[PBE0@PBE] Na2CdSnSe4 (space group C2/m, no. 12), (010)-oriented surface, 4.0 Å film: theoretical min. direct gap = 3.649 eV
[HSE06@PBE] GaAlO3 (space group R3c), (11-20) surface, 9.8 Å film: theoretical min. direct gap = 3.970 eV; vs experimental value: GaAlO3 (alloy, R-3c): band gap = 6.45 eV (film, XPS energy-loss onset)
[DFT-LDA] CaAl2PbSi (space group P3m1, no. 156), (11-20)-oriented surface, 6.5 Å film (remark: doubtful: the gap is so narrow that the bands may be crossed or inverted): theoretical min. direct gap = 0.122 eV
[HSEsol] rutile (titania), (001)-oriented surface, 5.9 Å film: theoretical min. direct gap = 4.210 eV; vs experimental value: bulk TiO2 (rutile, P42/mnm): smallest direct gap = 3.2 eV
[DFT (PBE)] Sn4C3Ge (space group P3m1, no. 156), (11-20)-oriented surface, 9.4 Å film (remark: doubtful: the gap is so narrow that the bands may be crossed or inverted): theoretical min. direct gap = 0.146 eV
[HSE03] Be3CdS3Se (space group R3m, no. 160): theoretical min. direct gap = 1.731 eV
[PBE+D3(BJ)] Al2TeSe (space group R3m, no. 160), atomically thin sheet, 4 layers: theoretical min. direct gap = 1.418 eV
[DFT (PBEsol)] Si2CGe (space group P3m1, no. 156), (11-20)-oriented surface, 6.8 Å film (remark: doubtful: the gap is so narrow that the bands may be crossed or inverted): theoretical min. direct gap = 0.509 eV
[HSE06@PBE] In2TeSe (space group P3m1), sheet, 1 layer: theoretical min. direct gap = 1.786 eV
[vdW-DF-cx] Ge2N2O (space group Cmc21, no. 36), (110)-oriented surface, 14.8 Å film: theoretical min. direct gap = 2.153 eV
[DFT (PBE)] SiC (carborundum) (space group P-6m2, no. 187), (11-20)-oriented surface, 6.2 Å film: theoretical min. direct gap = 0.897 eV; vs experimental value: bulk SiC (3C, F-43m): smallest direct gap = 5.8 eV (X5v-X1c critical point transition, assigned with band calculation, reflectivity)
[rev-vdW-DF2] SnGeSb4Te8 (space group P2/m, no. 10): theoretical min. direct gap = 0.190 eV